Computed values

Q: What does HSE06 give for chalcopyrite ZnGeP$_{2}$?
A: The volume per atom is 20.1 Å3/atom.
Measurements on it find a volume of 20.05 Å³/atom (diffraction).

Q: What does GGA-PBEsol give for Er$_{3}$CuAl$_{3}$Ge$_{2}$ (P$\bar{6}$2m, no. 189)?
A: The volume per atom is 18.6 Å3/atom.